DFT results

HSE06+D3(BJ) gives Sn2Pt2S6TeSe (Cm) a calculated E_g^dir of 1.466 eV.

r²SCANh gives Ca2SSe (R-3m) (-0.75% biaxial strain in the (0001) plane) a calculated E_g^dir of 3.977 eV.

DFT-r2SCAN predicts that Cs4PI (R-3m) has a calculated E_g^dir of 0.440 eV.

DFT-HSE06 predicts that MgZnO2 (P63mc) (at 1.5 GPa) has a calculated E_g^dir of 3.339 eV. In experiments on MgZnO2 (alloy, P63mc), the band gap is 4.5 eV (film).

r²SCAN+rVV10 gives Sc4Ga3N7 (R3m) (on the lattice of Sc4In3N7) a calculated E_g^dir of 1.629 eV.

DFT-HSE06 gives cubic double perovskite Sr2AlNbO6 (+2% biaxial strain in the (111) plane) a calculated E_g^dir of 4.421 eV, a ΔE vs. the undeformed cell of 10.97 meV atom⁻¹ and a mean in-plane stress (negative in compression) of 7.574 GPa.

DFT-r2SCAN predicts that ScGa5N6 (P3m1) has a calculated E_g^dir of 2.473 eV.

DFT-HSE06 predicts that TlKCl2 (R-3m) has a calculated E_g^dir of 4.712 eV.

PBE0 gives Mg2Pb2SSe3 (P3m1) a calculated E_g^dir of 2.919 eV.

DFT-HSE06 gives Ba2Cu3AgO4 (C2/m) a calculated E_g^dir of 2.869 eV.

GW (G0W0@r²SCAN) predicts that BeZnTe2 (Pmn21) has a calculated E_g^dir of 2.850 eV.

DSH predicts that Al2BAs3 (I-4m2) (-1.5% biaxial strain in the (001) plane) has a calculated E_g^dir of 1.707 eV.